Simulation summary

orthorhombic GaAlN2 [No. 26] / DFT-PBEsol / computed band gap: 3.0 eV
MnP-type FeP [Pnma] / rev-vdW-DF2 / computed band gap: 0.0 eV
GeBi2Te4, sheet, +0.8% biaxial strain in its plane / revPBE / computed band gap: 0.4 eV
h-BN [No. 194] / hybrid DFT (HSE06) / computed band gap: 4.8 eV [measured: band gap = 6.0 eV (hexagonal)]
rock salt SrTe [No. 225], +2.4% [001] uniaxial strain, lateral dimensions fixed / PBE+D3(BJ) / computed band gap: 1.9 eV [measured: unstrained SrTe (Fm-3m): smallest direct gap = 3.6 eV (optical spectroscopy)]
monoclinic NiFeSi2 [No. 4], +3% uniaxial deformation along [100] / DFT (r2SCAN) / computed band gap: 0.0 eV
BaHfTi2O7 [Imma] / hybrid DFT (HSE06) / computed band gap: 4.1 eV
Li4NaF5 [I4/mmm], +2.25% shear strain between [001] and [100] / HSE06+D3(BJ) / computed band gap: 10.2 eV
Cd2Bi2S4IBr [Cm] / PBEsol+D3(BJ) / computed band gap: 1.6 eV
BiOI, 2D form, +1% uniaxial strain along the shortest lattice vector / DFT-PBE / computed band gap: 1.6 eV
rhombohedral ReTe2 [No. 160] / r²SCAN+rVV10 / computed band gap: 0.0 eV
orthorhombic AlB3N4 [No. 44], 3 GPa / rev-vdW-DF2 / computed band gap: 1.9 eV
rhombohedral Al2PAs [No. 160], (11-20) plane strained biaxially by -2.4% / PBE+D4 / computed band gap: 1.1 eV
KLaCrO4 [Cmmm], Amm2 order with 67% unlike pairs / DFT-PBE / computed band gap: 0.0 eV
cubic PbTe [No. 225], 4 GPa / hybrid DFT (HSE06) / computed band gap: 0.6 eV [measured: PbTe (rock salt, Fm-3m) at ambient pressure: band gap = 0.31 eV (300 K)]
SnC3 [P-4m2] / GW (G0W0 from PBE) / computed band gap: 0.7 eV
orthorhombic Cd3SeTe2 [No. 44] / PBE0 / computed band gap: 2.1 eV
monoclinic Ge2STe [No. 6], (001)-plane biaxial strain: +2%, cell clamped out of plane / DFT-PBE / computed band gap: 0.2 eV
monoclinic GaIn3N4 [No. 8], (001) plane strained biaxially by +2.4% / DFT-PBE / computed band gap: 0.0 eV
Ba2ScBiO6 [P4/mmm] / PBE0 (remark: doubtful: the step to a band edge, which was taken from another method's bands, may not hold here) / computed band gap: 0.6 eV
tetragonal SnMgO2 [No. 99] / HSE06@PBE / computed band gap: 2.2 eV
MnZnSe2 [Cm] / hybrid DFT (HSE06) / computed band gap: 2.5 eV
trigonal Zn3PbS4 [No. 156], with the lattice vectors of CdZn3S4 / B3LYP / computed band gap: 2.1 eV
tetragonal PtK2Br4 [No. 123] / B3LYP / computed band gap: 3.1 eV
orthorhombic AlTh [No. 63], +3.6% [100] uniaxial strain, lateral dimensions fixed / AM05 / computed band gap: 0.0 eV
orthorhombic InAlSc3YN6 [No. 25] / SCAN / computed band gap: 1.2 eV
orthorhombic AlGa2Sb3 [No. 44] / DFT-PBE / computed band gap: 0.2 eV
tetragonal NbTa2K3O9 [No. 123], [100]–[001] shear strain: +4.5% / PBE0@PBE / computed band gap: 4.1 eV
orthorhombic SnWTe4 [No. 31] / r²SCAN+rVV10 / computed band gap: 0.0 eV
orthorhombic Sn2CuAuPd4 [No. 38] / WC / computed band gap: 0.0 eV
BaCaTi2O6 [Imm2] / DFT-PBE / computed band gap: 2.4 eV
orthorhombic GeSiO4 [No. 65] / HSE06@PBE / computed band gap: 4.6 eV